Simulation summary

compound, space group, case, experimental value, theory, V/N [A^3/atom]
Pb2ScNbO6, Pmm2, -, -, GGA-PBEsol, 13.7
brownmillerite Sr2In2O5, Ima2, -2% uniaxial strain along [001], unstrained Sr2In2O5 (Ima2): volume 15.46 Å³/atom (diffraction), GGA-PBE, 15.9
Ba2CoZnS4, P4/mmm, -, -, GGA-PBEsol, 26.3
zirconium titanate, I-4m2, (001) in-plane biaxial strain of -1%, -, rigid-ion Morse (force field), 12.8
AgGaSeTe, P3m1, -0.8% uniaxial strain along [0001], -, PET-OMat-S (machine-learned potential), 23.3
fluorite-type PtSn2, -, (001) in-plane biaxial strain of -1.6%, unstrained PtSn2 (Fm-3m): volume 22.25 Å³/atom (diffraction), PET-OMat-S (machine-learned potential), 23.1
In4P2AsSb, R3m, -, -, GGA-PBE, 29.6
rock-salt yttrium mononitride, Fm-3m, -, volume 14.50 Å³/atom (diffraction), optB86b-vdW, 14.5
metallic rhodium, -, -, volume 13.75 Å³/atom (diffraction), GGA-PBE, 14.1
germanium, P63/mmc, -, Ge (Fd-3m): volume 22.63 Å³/atom (diffraction), WC, 18.9
TaReS2Te2, P-6m2, -, -, PBE+D3(BJ), 21.1
Li2MgHg, Fm-3m, -, -, MS2, 17.3